Simulation summary

When the (010) surface of CsO3 [P21/c] (9.0 Å film) is calculated with GGA-PBEsol (remark: doubtful: the cell's symmetry or starting geometry may have kept it from a lower structure), the DOS within ~0.2 eV of EF is 0.667 states/eV per atom. We ran PBEsol+SOC on a Sb-on-S substitution (Sb_{S}) (5-fold site) in orthorhombic SrSnS3 [No. 63] (1/18 substitution) (remark: doubtful: the moment doesn't fit the electron count, so bands are partly filled on this k-mesh) and found that its net spin magnetic moment per cell is 0.810 μB, its largest local spin magnetic moment μ_spin is 0.213 μB and its largest magnitude of the atomic orbital moment μL is 0.028 μB. We ran r²SCAN on a Pb-on-Ga substitution (Pb_{Ga}) in rhombohedral InMn2GaO6 [No. 146] (1/4 substitution) and found that its net spin magnetic moment per cell is 31 μB and its largest local spin magnetic moment μ_spin is 3.804 μB. We ran vdW-DF3-opt1 on the (100) face of tetragonal YTaGe [No. 129] (6.0 Å thick film) (remark: doubtful: it includes the strain energy of another functional's geometry) and found that its surface energy γ is 2.1 J m-2. When In15Ga9Te12As2Se10 [Cm] (far pair) is calculated with B3LYP (remark: doubtful: the moment doesn't fit the electron count, so bands are partly filled on this k-mesh), the calculated gap between the highest occupied and lowest unoccupied levels is 0.000 eV, the net spin magnetic moment per cell is 1.5 μB and the largest local spin magnetic moment μ_spin is 0.186 μB. We ran HSE on neutral O in an interstitial position (O_{i}) in hexagonal SrPdAg4 [No. 187] (pure-element reservoirs, 36-atom supercell) (remark: doubtful: it includes the strain energy of another functional's geometry) and found that its formation enthalpy is -1.8 eV. We ran TM on the (110) face of cubic HfPdCuIn [No. 216] (9.1 Å thick film) and found that its E_vac − EF is 4.3 eV. When a B-on-C substitution (B_{C}) in monoclinic Fe2CoGaC [No. 10] (1/6 substitution) is calculated with r²SCAN, the substitution energy is 0.0 eV. We ran PBEsol+SOC on a Ti-on-Zr substitution (Ti_{Zr}) in trigonal ZrPdTe4 [No. 164] (1/4 substitution) and found that its DOS within ~0.4 eV of EF is 0.535 states/eV per atom. When a neutral Al antisite on the Ga site (Al_{Ga}) (site 5 of 5) in monoclinic Ga7AlN6P2 [No. 6] (pure-element reservoirs, 32-atom supercell) is calculated with DFT-LDA (remark: doubtful: it includes the strain energy of another functional's geometry), the formation enthalpy is -1.4 eV. When orthorhombic Cd3HgSeS3 [No. 38] is calculated with HSE, the heat of formation is -0.6 eV per atom. When the (11-20) face of Y2C electride [No. 166] (5.3 Å thick film) is calculated with GGA-PBEsol, the surface energy γ is 1.5 J m-2. We ran optB88-vdW on orthorhombic Sr2Pd4GeAs3 [No. 21] and found that its DOS within ~0.4 eV of EF is 0.527 states/eV per atom. We ran HISS on cubic Cu7Zn [No. 225] and found that its DOS within ~0.4 eV of EF is 0.206 states/eV per atom. We ran r²SCAN on a neutral Si monovacancy (V_{Si}) (next to 1 Nb, 4 Si, 5 Ti and 2 Zr) in monoclinic ZrNbTi6Si8 [No. 10] (simulation box of 32 atoms) and found that its average outward breathing displacement of the defect's nearest neighbours is -0.013 Å and its largest atomic shift in the host crystal is 0.215 Å. We ran r²SCAN on the (100) surface of LaCuIn2 [Cmcm] (9.0 Å film) and found that its E_vac − EF is 3.5 eV. When the (001) face of orthorhombic Ca3TaN3 [No. 63] (5.1 Å thick film) is calculated with N12, the ionisation energy is 2.9 eV. When the (001) face of orthorhombic PtSi (11.8 Å thick film) is calculated with r2SCAN+rVV10, the DOS within ~0.2 eV of EF is 0.261 states/eV per atom. When a Ga-on-Sn substitution (Ga_{Sn}) (next to 6 S) in monoclinic Sn5S6Se4 [No. 8] (1/10 substitution) is calculated with r2SCAN+D3(BJ)-ATM+SOC, the calculated widest band gap in the vicinity of the Fermi level is 1.066 eV and the calculated gap between the highest occupied and lowest unoccupied levels is 0.000 eV. Experimentally, undoped SnS1.2Se0.8 (alloy, P-3m1) has a band gap of 1.71 eV (300 K, piezoreflectance). We ran LDA+U on the (100) face of orthorhombic CdNiF4 [No. 65] (10.4 Å thick film) and found that its largest local spin magnetic moment μ_spin is 1.778 μB. We ran HSE on a neutral S monovacancy (V_{S}) in trigonal HfZrCS [No. 164] (pure-element reservoirs, 32-atom supercell) (remark: doubtful: it includes the strain energy of another functional's geometry) and found that its formation enthalpy is 4.4 eV. We ran HSE on tetragonal CoNi2Sb [No. 123] and found that its DOS within ~0.4 eV of EF is 0.510 states/eV per atom. We ran BEEF-vdW on orthorhombic ScCo2Zn [No. 63] (remark: doubtful) and found that its heat of formation is -0.2 eV per atom. When triclinic KMnCl3 [No. 2] is calculated with GGA-PBEsol, the largest local spin magnetic moment μ_spin is 4.145 μB. In the lab, KMnCl3 (α, Pnma) shows an ordered moment of 4.6 μB (for Mn). When Sb substituting for As (next to 4 Ga) in In3Ga5As8 [Fmm2] (1 in 16) is calculated with r²SCAN, the substitution energy is 0.5 eV. When the (11-20) face of rhombohedral AgCl [No. 160] (4.2 Å thick film) is calculated with r²SCAN, the mean NN distance is 2.461 Å, the geometric slab thickness excluding atomic radii is 2.913 Å and the minimum atomic pair distance r_min is 2.441 Å. We ran rVV10 on a sheet of tetragonal OsO2Cl2 [No. 139] (layer count 3) (remark: doubtful: the cells may be in different spin or electronic states, so their differences needn't come from the stated change) and found that its largest local spin magnetic moment μ_spin is 0.000 μB. When Cd3Zn2S2Se3 [R3m] is calculated with GGA-PBEsol, the calculated widest band gap in the vicinity of the Fermi level is 0.554 eV and the calculated gap between the highest occupied and lowest unoccupied levels is 0.554 eV. We ran GGA-PBEsol on Ge substituting for Sb in K2Li4AsSb [Pmm2] (1 in 4) (remark: doubtful: the moment doesn't fit the electron count, so bands are partly filled on this k-mesh) and found that its calculated widest band gap in the vicinity of the Fermi level is 0.292 eV and its calculated gap between the highest occupied and lowest unoccupied levels is 0.000 eV. We ran r2SCAN+SOC on a neutral N interstitial in MgZrGa2 [P4/mmm] (32-atom cell, from the pure elements) and found that its formation enthalpy is -0.3 eV. When monoclinic Pd3NiGe8 [No. 5] is calculated with r²SCAN, the mean atomic volume is 17 Å³ per atom. We ran MACE-MPA-0 (machine-learned potential) on a Zr-on-Y substitution (Zr_{Y}) in cubic Ba2YPdO6 [No. 225] (1/4 substitution) and found that its substitution energy is -1.6 eV.